First-principles data

HSEsol run on rhombohedral AgCuBr₂(112̄0) slab [#160], 8.4 Å slab finished: IP = 6.43 eV
PBEsol run on triclinic In₄Al₂As₅Sb [#1] finished: computed ε(lowest unoccupied) − ε(highest occupied) = 0.000 eV
PBEsol run on tungsten disulfide, neutral S_W defect in a sheet, W-rich limit, 36-atom supercell (remark: doubtful: it includes the strain energy of another functional's geometry) finished: defect formation energy = 7.01 eV
WC run on phenacite-type germanium nitride(0001) slab, 6.2 Å slab finished: electron affinity = 5.17 eV
r2SCAN run on rutile tin dioxide(100) slab [#136], 4.8 Å slab finished: IP = 8.41 eV; vs experimental value: SnO2 (rutile, P42/mnm): ionisation energy = 8.5 eV
r2SCAN run on PdTeSe [P3m1], S substituting for Se, 1 in 9 finished: unit-cell parameter a = 3.916 angstrom, c-axis lattice parameter = 5.042 angstrom, ⟨d⟩ from the doped site to its 3 NNs = 2.486 angstrom, atomic volume change ΔΩ/Ω0 = -0.658 %
r2SCAN run on Th2Sn3Bi3 [R-3m], Pb substituting for Sn, 1 in 12 finished: unit-cell parameter a = 6.867 angstrom, c-axis lattice parameter = 16.84 angstrom, ⟨d⟩ from the doped site to its 12 NNs = 3.461 angstrom, atomic volume change ΔΩ/Ω0 = 0.426 %
PBE run on rhombohedral ordered In₀.₅Ga₀.₅AlO₃ [#146] finished: ρ_calc = 5.549 g/cm^3, average nearest-neighbor distance = 1.926 angstrom, unit-cell parameter a = 5.069 angstrom, c-axis lattice parameter = 13.49 angstrom, average distance from In to its 6 nearest neighbors = 2.201 angstrom, average distance from Ga to its 6 nearest neighbors = 2.038 angstrom
PBE run on δ-hafnium nitride finished: formation enthalpy = -1.66 eV/atom; vs experimental value: formation enthalpy = -88.24 kcal/mol (cubic)
SCAN run on monoclinic Ga₂Al₂SiO₈ [#12], neutral Liᵢ defect, 39-atom supercell, elemental reference states (remark: doubtful: it includes the strain energy of another functional's geometry) finished: defect formation energy = 0.85 eV
PBE run on cubic ordered Hf₀.₇₅Ti₀.₂₅N [#221], neutral V_Ti defect, 32-atom supercell, elemental reference states finished: defect formation energy = 1.69 eV
PBE+D3(BJ) run on orthorhombic antimony selenoiodide [#62], Bi_Se defect, sublattice concentration 1/8 finished: maximum local spin moment = 0.135 Bohr magnetons
r2SCAN run on Sb₂Se₂Te, neutral V_Sb defect (next to 6 Se) in a sheet, -1.5% equibiaxial in-plane strain on a 35-atom cell, with the pure elements as reservoirs (remark: doubtful: it includes the strain energy of another functional's geometry) finished: defect formation energy = 1.60 eV
PBEsol run on tetragonal BaPd₂NSb [#99] finished: V/N = 20.6 Å^3/atom
PBEsol run on InAlPAs [Cc], (010) surface, 4.1 Å film finished: average nearest-neighbor distance = 2.391 angstrom, separation of the film's two opposite outermost atomic planes = 2.887 angstrom, shortest interatomic distance = 2.300 angstrom
PBE run on cubic ordered Mg₀.₅Zn₀.₅Al₂O₄ [#216], N_O defect (next to 3 Al and 1 Mg), 12.5% N-doped finished: computed largest energy gap near the Fermi level = 3.388 eV, computed ε(lowest unoccupied) − ε(highest occupied) = 0.000 eV
r2SCAN run on orthorhombic PbSi₄CGe₄ [#44], Sb_Ge defect (site 1 of 4), 12.5% Sb-doped finished: DOS within ~0.4 eV of EF = 0.154 states/eV per atom
rSCAN run on monoclinic NbVMoO₈ [#8], F_O defect (site 5 of 8), 12.5% F-doped finished: computed largest energy gap near the Fermi level = 1.142 eV, computed ε(lowest unoccupied) − ε(highest occupied) = 0.000 eV
HSEsol run on indium(I) iodide, thin (001)-oriented layer, approximately 12 Å thick, with Tl on the outermost In sites finished: IP = 5.41 eV
PBEsol run on trigonal CaZn₂Sb₂ [#164], Te_Sb defect, sublattice concentration 1/12 finished: unit-cell parameter a = 4.452 angstrom, c-axis lattice parameter = 7.268 angstrom, ⟨d⟩ from the doped site to its 4 NNs = 2.832 angstrom, atomic volume change ΔΩ/Ω0 = 0.513 %
HSE06@PBE run on MoPO5 [P4/n] finished: computed ε(lowest unoccupied) − ε(highest occupied) = 2.367 eV, maximum local spin moment = 0.820 Bohr magnetons
PBEsol run on Cd3Zn3SSe5 [P3m1], neutral S-on-Se antisite (site 2 of 5), 36-atom cell finished: average outward displacement of the defect's nearest neighbors = -0.092 angstrom, largest host-atom relaxation distance = 0.096 angstrom
PBE+rVV10L run on titanium nitride, thin (110)-oriented layer, approximately 8 Å thick, with Hf on the outermost Ti sites finished: DOS within ~0.2 eV of EF = 0.548 states/eV per atom
HSE06@PBE run on WZ indium phosphide(101̄0) slab, 14.6 Å slab finished: computed energy band gap = 1.43 eV; vs experimental value: InP (P63mc): band gap = 1.42 eV (nanostructure, 300 K, photoluminescence)